Computed values

cubic strontium dichloride was studied in HSE06@PBE, where its calculated band gap equals 6.68 eV. Experimentally, it has a band gap of 7.5 eV (Cl K and L2).
zirconium oxide in P42/nmc was studied in HSEsol, where its calculated band gap equals 5.68 eV. As measured, ZrO2 (P42/nmc) has a band gap of 5.8 eV (tetragonal).
Within PBE0, KLaO2 in R-3m is found to have a calculated band gap of 5.95 eV.
lithium zinc phosphide in F-43m (-1.5% strain along the [001] axis, no transverse cell relaxation) was studied in PBE0, where its calculated band gap equals 2.49 eV. In the lab, unstrained LiZnP (F-43m) shows a band gap of 2.04 eV (direct).
Within PBEsol, zincblende gallium(III) arsenide (ε_[110] = -0.5%, uniaxial) is found to have a calculated band gap of 0.40 eV. As measured, unstrained GaAs (zincblende, F-43m) has a band gap of 1.4 eV.
Within GW (G0W0@PBE), BeZnSeTe in P3m1 is found to have a calculated band gap of 2.46 eV.
zincblende boron monophosphide in F-43m (at a pressure of 6 GPa) was studied in LDA, where its calculated band gap equals 1.11 eV. Experimentally, BP (F-43m) at ambient pressure has a band gap of 2.2 eV (powder, optical spectroscopy).
wurtzite aluminium arsenide in P63mc was studied in HSE06@PBE, where its calculated band gap equals 2.38 eV. In the lab, AlAs (F-43m) shows a band gap of 2.16 eV (298 K).